Computed values

crystal, symmetry, system, method, remark, result, experiment
Ti2HfCN2, "P3m1, no. 156", -, SevenNet-l3i5 (machine-learned potential), -, volume 10.6 Å³/atom, -
Ba2TiSnO6, "P4/mmm, no. 123", +2.4% [001] uniaxial strain, HSEsol, "doubtful: the step to a band edge, which was taken from another method's bands, may not hold here", calculated band gap 3.96 eV, -
In5Sn, "R32, no. 155", -, PBE+D3(BJ), -, calculated band gap 0.00 eV, -
CsBiF6, "R-3, no. 148", biaxially strained by -0.5% in the (0001) plane, GGA-PBE, -, volume 20.6 Å³/atom, unstrained CsBiF6 (R-3): volume = 18.78 Å³/atom (diffraction)
tetragonal Ru2Si3, -, biaxially strained by -0.75% in the (001) plane, GGA-PBEsol, -, lattice constant a 5.508 Å; lattice constant c 8.904 Å; density 7.041 g/cm³; mean distance to the nearest neighbour 2.313 Å; shortest distance from Si to its first shell of neighbours 2.290 Å; longest distance from Si to its first shell of neighbours 2.410 Å, "unstrained Ru2Si3 (tetragonal, P-4c2): a = 5.52 Å, density = 6.96 g/cm³ (300 K)"
orthorhombic CrB, -, +1% [010] uniaxial strain, WC, -, density of states within about 0.2 eV of the Fermi level 0.677 states/eV per atom; mean Fermi velocity 3.362 10⁵ m/s, -
LiAu3, "Pm-3m, no. 221", -, WC, -, mean Fermi velocity 8.555 10⁵ m/s, -
TiPtSTe3, -, "sheet, in-plane strain: -1.5%, biaxial", r2SCAN+rVV10, -, calculated band gap 0.00 eV, -
wurtzite LiF, "P6_3mc, no. 186", -, LDA, -, static dielectric constant 4.2, LiF (Fm-3m): static permittivity = 9 (298 K)
ReSSe, P63mc, -, PBE+D3(BJ), -, lattice constant a 3.131 Å; lattice constant c 12.63 Å; density 9.207 g/cm³; mean distance to the nearest neighbour 2.437 Å, -
SiGe, R-3m, +1% uniaxial strain along [0001], GFN1-xTB (tight binding), -, "energy relative to the unstrained cell 0.871 meV/atom; uniaxial stress, positive in tension 1.156 GPa", -
AuInTe2, P-6m2, at 2 GPa, LDA, -, density of states within about 0.4 eV of the Fermi level 0.457 states/eV per atom, -